First-principles data

orthorhombic europic fluoride was studied in LAK (remark: in its own antiferromagnetic order), where its total magnetic moment per atom equals 0.00 Bohr magnetons per atom.

D8m pentamolybdenum trisilicide was studied in BEEF-vdW, where its total magnetic moment per atom equals 0.00 Bohr magnetons per atom.

B20 manganese silicide was studied in rVV10, where its total magnetic moment per atom equals 0.48 Bohr magnetons per atom. Experiment gives it a saturation moment per atom of 0.2 μB (magnetization measurement).

Within r²SCAN+D4, tolbachite (copper dichloride) (remark: in its own antiferromagnetic order) is found to have a total magnetic moment per atom of 0.00 Bohr magnetons per atom.

CaMn$_2$O$_4$ [Pbcm, orthorhombic] was studied in r²SCAN0 (remark: in its own antiferromagnetic order), where its total magnetic moment per atom equals 0.00 Bohr magnetons per atom.

Within HSEsol, Ni$_2$NbAl [Fm$\bar{3}$m, cubic] is found to have a total magnetic moment per atom of 0.00 Bohr magnetons per atom.

spinel MnCr2S4 [Fd-3m] was studied in vdW-DF-cx, where its total magnetic moment per atom equals 0.14 Bohr magnetons per atom. When it is measured, the net moment is 0.176 μB/atom (roughly, in a non-collinear structure of the Yafet–Kittel type, at 1.8 K, by SQUID magnetometry, on a single crystal).

Within revPBE, nickelous sulfate (NiSO$_4$) [Cmcm, orthorhombic] (remark: in its own antiferromagnetic order) is found to have a total magnetic moment per atom of 0.00 Bohr magnetons per atom.